At the r2SCAN meta-GGA level, Li5AgCu4 (space group Cmmm) (-1.5% [100] uniaxial strain) shows an a of 3.682 Å, a b lattice parameter of 19.75 Å, a lattice constant c of 3.749 Å, a volumetric mass density of 4.833 g/cm3, a mean nearest-neighbor separation of 2.564 Å and a minimum first-shell distance around Cu of 2.471 Å.

According to r2SCAN meta-GGA, In4P2AsSb (space group R3m) has an a of 4.323 Å, a lattice constant c of 42.53 Å, a volumetric mass density of 5.196 g/cm3 and a mean nearest-neighbor separation of 2.607 Å.

At the r2SCAN meta-GGA level, TaNbAs4 (space group Cm) (-1.5% [001] uniaxial strain) shows an a of 9.360 Å, a b lattice parameter of 3.429 Å, a lattice constant c of 7.701 Å, a volumetric mass density of 8.830 g/cm3, a mean nearest-neighbor separation of 2.601 Å and a minimum first-shell distance around Ta of 2.649 Å.

According to r2SCAN meta-GGA, tetragonal SrTiO3 (space group I4/mcm) has an a of 5.518 Å, a lattice constant c of 7.827 Å, a volumetric mass density of 5.114 g/cm3, a mean nearest-neighbor separation of 2.099 Å and a mean interatomic distance between titanium and its 6 nearest neighbouring atoms of 1.956 Å. When it is measured, a = 5.511, c = 7.796 Å (diffraction). When SrTiO3 (isometric, Pm-3m) is measured, the density is 5.13 g/cm³ (single crystal).

According to r2SCAN meta-GGA, CuAuSn (space group I4/mmm) has an a of 4.120 Å, a lattice constant c of 12.79 Å, a volumetric mass density of 11.60 g/cm3, a mean nearest-neighbor separation of 2.685 Å, a minimum first-shell distance around Au of 2.655 Å and a maximum distance from Au to its first-shell neighbors of 2.929 Å.

According to r2SCAN meta-GGA, NiCu6Zn (space group P4/mmm) has an a of 5.082 Å, a lattice constant c of 3.564 Å, a volumetric mass density of 9.116 g/cm3 and a mean nearest-neighbor separation of 2.516 Å.

At the r2SCAN meta-GGA level, zinc-blende GaSb (space group F-43m) shows an a of 6.132 Å, a volumetric mass density of 5.517 g/cm3, a mean nearest-neighbor separation of 2.655 Å and a mean interatomic distance between antimony and its 4 nearest neighbouring atoms of 2.655 Å. Measurements on it find a = 6.095 Å (sphalerite, 298 K) and a density of 5.613 g/cm³ (300 K).

At the r2SCAN meta-GGA level, TiPt6Pd (space group P4/mmm) (+2% isotropic strain within the (001) plane) shows an a of 5.668 Å, a lattice constant c of 3.814 Å, a volumetric mass density of 17.95 g/cm3, a mean nearest-neighbor separation of 2.750 Å, a minimum first-shell distance around Ti of 2.734 Å and a maximum distance from Ti to its first-shell neighbors of 2.834 Å.

At the r2SCAN meta-GGA level, MgSnF6 (space group Fm-3m) (at p = 16 GPa) shows an a of 7.524 Å, a volumetric mass density of 4.008 g/cm3, a mean nearest-neighbor separation of 1.860 Å, a minimum first-shell distance around Mg of 1.852 Å, a maximum distance from Mg to its first-shell neighbors of 1.852 Å and a dilatation ΔV/V of -12.89 %.

At the r2SCAN meta-GGA level, LiTlCl2 (space group Cmcm) (-1.5% isotropic strain within the (010) plane) shows an a of 3.977 Å, a b lattice parameter of 14.57 Å, a lattice constant c of 6.994 Å, a volumetric mass density of 4.624 g/cm3, a mean nearest-neighbor separation of 2.570 Å and a minimum first-shell distance around Tl of 3.243 Å.

At the GGA-PBEsol level, ReAgF6 (space group R-3) (remark: doubtful) shows an a of 5.392 Å.

According to r2SCAN meta-GGA, GaN (space group R3m) (-1.6% isotropic strain within the (0001) plane) has an a of 3.130 Å, a lattice constant c of 39.21 Å, a volumetric mass density of 6.268 g/cm3, a mean nearest-neighbor separation of 1.927 Å, a minimum first-shell distance around Ga of 1.927 Å and a maximum distance from Ga to its first-shell neighbors of 1.945 Å. Measurements on unstrained GaN (wurtzite, P63mc) find a density of 6.1 g/cm³ (300 K).

At the r2SCAN meta-GGA level, Al2PAs (space group Pmc21) (at p = 4 GPa) shows an a of 3.875 Å, a b lattice parameter of 6.710 Å, a lattice constant c of 6.372 Å, a volumetric mass density of 3.204 g/cm3, a mean nearest-neighbor separation of 2.357 Å and a minimum first-shell distance around Al of 2.337 Å.

According to r2SCAN meta-GGA, Mg4SnSiO8 (space group F-43m) has an a of 8.345 Å, a volumetric mass density of 4.252 g/cm3 and a mean nearest-neighbor separation of 1.867 Å.

According to r2SCAN+D3(BJ), 2Ha-TaSe2 (-1.6% [1-100] uniaxial strain) has an a of 3.411 Å, a lattice constant c of 12.99 Å, a volumetric mass density of 8.505 g/cm3, a mean nearest-neighbor separation of 2.577 Å, a minimum first-shell distance around Se of 2.577 Å and a maximum distance from Se to its first-shell neighbors of 2.593 Å. Measurements on unstrained TaSe2 (2H (C27), P63/mmc) find a = 3.436 Å. Measurements on unstrained TaSe2 (2H, P63/mmc) find a density of 8.66 g/cm³.

At the r2SCAN meta-GGA level, NiCu2Sn2 (space group P-6m2) shows an a of 4.289 Å, a lattice constant c of 5.091 Å, a volumetric mass density of 8.667 g/cm3, a mean nearest-neighbor separation of 2.507 Å, a minimum first-shell distance around Cu of 2.518 Å and a maximum distance from Cu to its first-shell neighbors of 2.790 Å.